In2Ga4P3As3 (Cm)
functional: PBE
ΔH_f: -0.3 eV per atom

scandium monogermanide(010) surface (Cmcm, orthorhombic), thickness t = 10.0 Å
functional: PBE
density of states within about 0.2 eV of the Fermi energy: 0.550 states/eV per atom

ilmenite-type magnesium metastannate, Ta_Sn defect, 1 in every 8 substituted
functional: PET-OMat-S (machine-learned potential)
substitution energy E_sub: -3.5 eV

GaInSe2 (P-3m1, trigonal), ultrathin sheet, 3 layers thick
functional: PBE+D3(BJ)
remark: doubtful
electron affinity: 4.7 eV

germanium, neutral V_Ge defect, pure-element reservoirs, 32-atom supercell
functional: PBEsol
formation energy E_f: 2.5 eV
expt.: Ge (Fd-3m): vacancy formation energy = 192.9 kJ/mol

SnGeCr4Si2Se12, sheet
functional: HSE06
maximum spin magnetic moment on a single atom: 3.282 Bohr magnetons

Mo (Im-3m), (111) surface, 3.6 Å film
functional: BLYP
surface energy per unit area: 2.4 J/m^2
expt.: Mo (bcc, Im-3m): mean surface energy = 2.2 J/m²

beta-PbLi (Pm-3m, cubic), neutral V_Li defect, 32-atom cell, Pb-rich growth conditions
functional: r2SCAN
remark: doubtful
formation energy E_f: 0.2 eV

GaIn2PSb2(010) surface (Imm2, orthorhombic), thickness t = 13.3 Å
functional: SCAN
work function: 4.5 eV

GeSiN2O (Cc), (010) surface, 11.3 Å film
functional: PBE0@PBE
computed minimum direct band gap: 4.685 eV

cadmium diarsenide (I4122, tetragonal), Ga_Cd defect, 1 in every 8 substituted
functional: PBEsol
substitution energy E_sub: 0.2 eV

KSn2Cl5 (Fmmm), neutral Li interstitial, 32-atom cell
functional: PBE
maximum host-atom displacement: 0.815 Å

Ga2AlAs3(010) surface (Cmc21, orthorhombic), thickness t = 6.9 Å
functional: r2SCAN
surface energy per unit area: 0.7 J/m^2

InAgLi2(110) surface (F-43m, cubic), thickness t = 11.5 Å
functional: WC
computed band-gap energy: 0.0 eV

Hf2S2SeTe (P3m1, trigonal), Sc_Hf defect (3-fold site), x_Sc = 12.5%
functional: r2SCAN+D3(BJ)
remark: doubtful: the average over energy may be far from the value at the Fermi level itself, and can even change the other way
density of states within about 0.4 eV of the Fermi energy: 0.102 states/eV per atom

nickel(II) sulfide (R-3m, rhombohedral), Bi_Ni defect, 1 in every 14 substituted
functional: PBE
substitution energy E_sub: 0.8 eV

monoclinic barium bismuthate (C2/m, monoclinic), neutral V_Bi defect (site 1 of 2), pure-element reservoirs, 30-atom supercell
functional: PBE
formation energy E_f: 4.2 eV

Al2TeSe (R3m, rhombohedral), ultrathin sheet, 3 layers thick
functional: LDA
computed band-gap energy: 1.0 eV

β-cobalt(001) surface, thickness t = 5.2 Å
functional: rev-vdW-DF2
computed band-gap energy: 0.0 eV
expt.: bulk Co (A1, Fm-3m): band gap = 0 eV (metallic, no gap)

CdGePAs (R3m, rhombohedral), Si_As defect, 1 in every 7 substituted
functional: PET-OMat-S (machine-learned potential)
substitution energy E_sub: 1.0 eV

cubic lead(II) fluoride(111) surface, thickness t = 6.9 Å
functional: LDA
electron affinity: 2.6 eV

quartz (silica) (P3221, trigonal), (0001) face, thickness t = 9.1 Å
functional: HSE06
computed minimum direct band gap: 5.514 eV
expt.: bulk SiO2 (P42/mnm): optical gap = 8.75 eV (single crystal, 290 K, optical absorption threshold)

MoZrLi2O6(11-20) surface (R-3, rhombohedral), thickness t = 5.1 Å
functional: HSE06@PBE
computed band-gap energy: 5.3 eV

PbBi2Te4 (R3m), sheet, 2 layers
functional: rev-vdW-DF2
remark: doubtful
work function: 5.7 eV